AlVGe2 (R3m), at a pressure of 5 GPa; PET-MAD-S 1.6 (machine-learned potential); mean atomic volume 17.5 A^3/atom
Cs2Au2I3Cl3 (Fmm2); PBE0@PBE; calculated band gap 2.30 eV
Hf2GeSiO8 (I-4), +0.8% biaxial strain parallel to (001); PBEsol; lattice constant a 4.818 angstrom; unit-cell parameter c 10.34 angstrom; mass density 8.108 g/cm3; average nearest-neighbor distance 1.794 angstrom; shortest bond length from Ge to its first coordination sphere 1.778 angstrom; maximum first-shell bond length around germanium 1.778 angstrom
rock-salt SnTe (Fm-3m); RPBE; calculated lowest direct bandgap 0.177 eV [lab value: band gap = 0.18 eV (rock salt)]